compound & space group & case & method & remark & EA [eV] & expt. \\
\hline
HfS3 & P21/m & sheet, 3 layers & GGA-PBEsol & - & 4.9 & - \\
Li2O & Fm-3m & (111) surface, 10.7 Å film & GGA-PBEsol & - & 1.0 & - \\
TiGe2O6(001) slab & C2, monoclinic & 17.3 Å thick film & LAK & - & 4.4 & - \\
cinnabar CdTe(10-10) slab & - & 9.1 Å thick film & GGA-PBEsol & - & 4.4 & CdTe (F-43m): electron affinity = 4.28 eV (p-type) \\
β-Ga2O3(100) slab & C2/m, monoclinic & 6.0 Å thick film & GGA-PBE & - & 4.8 & electron affinity = 4 eV (single crystal, (100) face, photoemission spectroscopy) \\
GaSb(110) slab & - & 13.2 Å thick film & PW91 & - & 3.9 & electron affinity = 4.06 eV (single crystal, (110) face, photoelectric threshold minus gap) \\
In3GaSe3S & - & sheet & GGA-PBEsol & - & 4.4 & - \\
GaAlSbAs(11-20) slab & R3m, rhombohedral & 4.2 Å thick film & GGA-PBEsol & - & 3.8 & - \\
CsICl2 & R-3m & (10-10) surface, 7.2 Å film & GGA-PBEsol & - & 3.8 & - \\
ZnTe(110) slab & - & 6.5 Å thick film & GGA-PBE & - & 3.6 & ZnTe (F-43m): electron affinity = 3.5 eV (300 K) \\
PtSe2 & - & indium substitutional on platinum (In_Pt) in a sheet, x_In = 8.33% & HSE06 hybrid DFT & - & 5.9 & - \\
altaite (PbTe) & - & (001) face, 16.1 Å thick film & HSE06 hybrid DFT & - & 3.6 & PbTe (cubic, Fm-3m): electron affinity = 4.6 eV (298 K) \\
In3PAsSb(11-20) slab & P3m1, trigonal & 4.4 Å thick film & GGA-PBE & - & 3.3 & - \\
Pt2Se3Te & P3m1, trigonal & 2D sheet, 1L & GGA-PBE & doubtful & 4.8 & - \\
HfO2 & P42/nmc & (100) surface, 7.1 Å film & GGA-PBE & - & 2.0 & HfO2 (phase not stated): electron affinity = 2.5 eV \\
zinc-blende CuCl & F-43m & (110) surface, 9.4 Å film & GGA-PBE & - & 4.1 & - \\
GaAl4P3As2(100) slab & Imm2, orthorhombic & 7.9 Å thick film & HSE06@PBE & - & 3.9 & - \\
W2S3Se & Pmn2_1, orthorhombic & 2D sheet, 2 monolayers & rev-vdW-DF2 & doubtful & 3.8 & - \\
GaP(110) slab & - & 15.4 Å thick film & GGA-PBEsol & - & 4.3 & electron affinity = 3.74 eV ((110) face, photoemission ionisation energy less the band gap) \\
Ge4S2SeTe & Cm & (010) surface, 7.9 Å film & GGA-PBEsol & - & 4.1 & - \\
Pb2STe(11-20) slab & P3m1, trigonal & 8.6 Å thick film & GGA-PBEsol & - & 3.9 & - \\
K2S & Fm-3m & (111) surface, 4.3 Å film & GGA-PBE & - & 1.3 & - \\
SnGe4Se2Te3(010) slab & Cm, monoclinic & 8.2 Å thick film & HSE06@PBE & - & 3.8 & - \\
rock-salt BaS & Fm-3m & (110) surface, 9.1 Å film & BLYP+D3(BJ) & - & 0.8 & BaS (cubic, Fm-3m): electron affinity = 0.84 eV (800 K) \\
Bi2Te3 & R-3m, rhombohedral & 2D sheet, 2 monolayers & DFT-LDA & - & 4.7 & Bi2Te3 (R-3m): electron affinity = 5.2 eV \\
rhombohedral BiI3 & R-3 & sheet, 2 layers & vdW-DF & - & 3.9 & - \\
BaBiS2F & - & 2D sheet & GGA-PBE & - & 4.5 & - \\
orthorhombic ZnSb & Pbca & (010) surface, 7.8 Å film & HSE06@PBE & - & 4.2 & - \\
Bi2InSbTe6 & Cm, monoclinic & 2D sheet, 2 monolayers & PBE+D3(BJ) & doubtful & 4.5 & - \\
MoSTe & P63mc & sheet, 1 layer & HSE06@PBE & doubtful & 3.0 & - \\
TaNbAsP(010) slab & Imm2, orthorhombic & 3.4 Å thick film & GGA-PBE & - & 4.7 & - \\
BAl2P2As(100) slab & Imm2, orthorhombic & 3.7 Å thick film & r2SCAN meta-GGA & - & 3.8 & - \\